hybrid DFT (HSE06) run on GaO(OH) in #8 finished: calculated direct band gap = 5.30 eV; vs experiment: GaO(OH) (Pnma): band gap = 4.9 eV (nanostructure, UV-vis absorption)
DFT (r2SCAN) run on MnSbF8 in P21 (remark: the magnetic order is undecided) finished: total magnetic moment per atom = 0.4 μB per atom
hybrid DFT (HSE06) run on NiTa2Se3S2 in Cmcm finished: calculated E_gap = 0.0 eV
DD-r²SCANH with spin-orbit coupling run on La₂MgBe₂O₆ in #166 finished: offset of the lowest direct gap above the band gap computed with DD-r²SCANH = 0.00 eV
HSE06, on r²SCAN's cells run on Cs₂NSe₆ in #2 finished: pressure derivative of the energy gap calculated with HSE06 = -35 meV per GPa, HSE06 band gap volume deformation potential = 0.31 eV
hybrid DFT (HSE06) run on MgVO₂ in #166 finished: enthalpy of formation = -2.6 eV per atom
DFT (r2SCAN) run on Mn2VF6 in Pbcn finished: enthalpy of formation = -2.9 eV per atom
hybrid DFT (HSE06) run on Hg₂HfF₆ in #12 finished: calculated E_gap = 4.2 eV
DFT (PBE) run on Li2MnCl6 in P42/mnm finished: enthalpy of formation = -1.3 eV per atom
r²SCAN+rVV10 run on KLi₂Bi in #194 finished: enthalpy of formation = -0.6 eV per atom
r²SCAN+rVV10 run on AgHgOI in #14 finished: ρ_calc = 8.03 g/cm3, atomisation energy per atom = 2.38 eV per atom
r²SCAN+rVV10 run on Mg₇Fe₄O₈(OH)₁₀ in #8 finished: V/N = 9 Å3/atom
a test of r²SCAN's magnetic order (no splitting calculated) run on CuV₂S₄ in #141 finished: average altermagnetic spin splitting (HSE06) = 0.000 eV
an optimally tuned hybrid (PBE-based, with a spin-orbit correction) run on AgInS2 in Pna21 finished: calculated energy difference ΔEg between the smallest direct and fundamental band gaps using the optimally tuned (OT) hybrid = 0.00 eV
r²SCAN+rVV10 run on Ba2Pd4GaSn in P21/m finished: V/N = 24 Å3/atom
hybrid DFT (HSE06) run on CsZnBrCl₃ in #1 finished: calculated direct band gap = 3.48 eV
DFT (r2SCAN) run on MnCrS₂ in #58 finished: V/N = 17 Å3/atom
DFT (r2SCAN) run on BaNiP₂ in #51 finished: V/N = 24 Å3/atom
r²SCAN+rVV10 run on EuCu₂F₈ in #97 finished: total magnetic moment per atom = 0.6 μB per atom
hybrid DFT (HSE06) run on Sr₂ScSbO₆ in #12 finished: calculated E_gap = 5.7 eV
DFT (PBE) run on AgBaYSe₃ in #63 finished: V/N = 27 Å3/atom; vs experiment: volume = 26.36 Å³/atom (diffraction)
r²SCAN+rVV10 run on Mn₃CrO₈ in #164 finished: largest atomic magnetic moment = 2.42 Bohr magnetons, saturation magnetisation μ_0M_s = 0.11 T
DFT (r2SCAN) run on EuPdAl₄ in #63 finished: bulk elastic modulus = 80 GPa
DFT (r2SCAN) run on Mn₁₈Al₁₉Si₁₇ in #99 finished: V/N = 12 Å3/atom